formula & space group & case & theory & remark & result & measured \\
\hline
Ge2NBr & - & atomically thin sheet & hybrid DFT (HSE06) & - & electron affinity 4.03 eV & - \\
ordered SrTi0.5Hf0.5O3 & P4/mmm, tetragonal & - & DFT-PBEsol & - & density 6.417 g/cm³; mean distance to the nearest neighbour 2.129 Å; lattice constant a 4.020 Å; lattice constant c 7.968 Å; mean distance from the Hf site to its 6 nearest neighbours 2.032 Å & - \\
Li-Au-Cd compound LiAu6Cd & P4/mmm, tetragonal & - & optB86b-vdW & - & volume 17.2 Å³/atom & - \\
CdSSe4 & Pmn21 & +1.6% uniaxial strain along [100], other dimensions held & DFT (LDA) & - & hole mass (harmonic mean over directions) 0.433 m_e & - \\
RuSi (ruthenium silicide) & P213, cubic & on the lattice of CoSi & DFT (r2SCAN) & - & theoretical band gap 0.27 eV & - \\
Fe-Co compound FeCo & R-3m, rhombohedral & - & SevenNet-l3i5 (machine-learned potential) & - & volume 11.0 Å³/atom & FeCo (Pm-3m): volume 11.66 Å³/atom (diffraction) \\
Sc4GeO8 & C2/m, monoclinic & - & DFT-PBEsol & doubtful & hole mass (harmonic mean over directions) 6.356 m_e & - \\
Li8HfO6 (lithium hafnium oxide) & R-3, rhombohedral & +3% uniaxial strain along [0001] & DFT-PBE & - & theoretical smallest direct gap 5.344 eV & - \\
ordered Si0.5Sn0.5 & P-3m1, trigonal & - & DFT-PBE & - & volume 27.5 Å³/atom & - \\
Ni & - & - & DFT (LDA) & - & net moment 0.60 μB/atom & saturation moment per atom 0.6 μB (bulk value) \\
MoVS2Se2 & P3m1 & +2.4% biaxial strain in the (0001) plane, other dimensions held & DFT (LDA) & - & net moment 0.11 μB/atom & - \\
ordered Ga0.5Al0.5P & P-4m2, tetragonal & - & MACE-MPA-0 (machine-learned potential) & - & energy relative to the R3m order -1.437 meV/atom & - \\
γ-InSe & R3m & - & r²SCAN+D4 & - & theoretical smallest direct gap 0.838 eV & smallest direct gap 1.35 eV (rhombohedral) \\
Li3LaBi2 & P-3m1 & +1% biaxial strain in the (0001) plane & DFT-PBEsol & - & volume 24.0 Å³/atom & unstrained Li3LaBi2 (P-3m1): volume 24.06 Å³/atom (200 K, diffraction) \\
Ag3In4 & I4/mmm & - & MACE-MPA-0 (machine-learned potential) & - & elastic constant C44 6.46 GPa; Poisson's ratio (Hill average) 0.434; longitudinal speed of sound in a polycrystal 2.461 km/s; transverse speed of sound in a polycrystal 0.842 km/s; elastic Debye temperature 100.5 K & - \\
Sn2S3Se & Cm & - & PBE+D3(BJ) & - & hole mass (harmonic mean over directions) 0.905 m_e & - \\
ordered Sc0.25Ga0.25Al0.5N & Pm, monoclinic & - & PW91 & - & volume 12.0 Å³/atom & - \\
Mo4SSeTe6 & - & sheet, -3% biaxial strain in its plane & PET-MAD-S 1.6 (machine-learned potential) & - & energy relative to the unstrained cell 19.54 meV/atom; mean in-plane stress, positive in tension -6.188 N/m & - \\
In3NSb2 & Immm, orthorhombic & at 3 GPa & PBE+D3(BJ) & - & density of states within about 0.2 eV of the Fermi level 0.324 states/eV per atom & - \\
Ag3CuBr4 & R-3m & - & HSEsol & - & theoretical band gap 1.55 eV & - \\
Mg-Zn-Pb compound Mg2ZnPb2 & P2/c, monoclinic & on the lattice of Mg2ZnSn2 & RPBE & doubtful & density of states within about 0.2 eV of the Fermi level 0.421 states/eV per atom & - \\
SnReS4 (tin rhenium sulfide) & P3m1, trigonal & - & DFT (LDA) & - & theoretical band gap 0.00 eV & - \\
TaW2MoS8 (tantalum tungsten molybdenum sulfide) & P3m1, trigonal & - & DFT (r2SCAN) & doubtful: it includes the strain energy of another functional's geometry & energy of formation -1.01 eV/atom & - \\
V3As2Se3 & P-62m, hexagonal & - & DFT (LDA) & doubtful: it includes the strain energy of another functional's geometry & energy of formation -0.28 eV/atom & - \\
ordered SnS0.5Se0.5 & P4/mmm, tetragonal & -0.8% uniaxial strain along [100] & WC & without LO-TO splitting & top optical phonon 100 cm-1 & - \\
AlB3P4 & P-43m & +4.5% uniaxial strain along [111] & DFT (LDA) & - & lattice constant a 4.803 Å; density 2.751 g/cm³; mean distance to the nearest neighbour 2.040 Å; shortest distance from Al to its first shell of neighbours 2.227 Å; longest distance from Al to its first shell of neighbours 2.261 Å; mean transverse strain -0.679 % & - \\
α-Si3N4 & - & -2.4% biaxial strain in the (0001) plane & GFN1-xTB (tight binding) & - & theoretical smallest direct gap 5.166 eV & unstrained Si3N4 (P31c): optical gap 5.6 eV (powder, diffuse reflectance edge) \\
β-Sn & I41/amd, tetragonal & +1% biaxial strain in the (110) plane & PET-OMat-S (machine-learned potential) & - & energy relative to the unstrained cell 1.361 meV/atom; mean in-plane stress, positive in tension 0.728 GPa & - \\
gamma-TaNO & - & -1.6% uniaxial strain along [100] & DFT-PBEsol & - & energy relative to the unstrained cell 2.886 meV/atom; uniaxial stress, positive in tension -4.168 GPa & - \\
Pd-Ni compound PdNi5 & R32, rhombohedral & no spin & DFT-PBE & - & energy relative to the ferromagnetic start 65.73 meV per Ni atom & - \\
GaIn5Se5S & P3m1, trigonal & +1.5% uniaxial strain along [1-100] & PBE+D3(BJ) & - & volume 28.2 Å³/atom & - \\
AlGaMgO4 (aluminum gallium magnesium oxide) & R3m, rhombohedral & at 3 GPa & PW91 & - & theoretical smallest direct gap 3.168 eV & - \\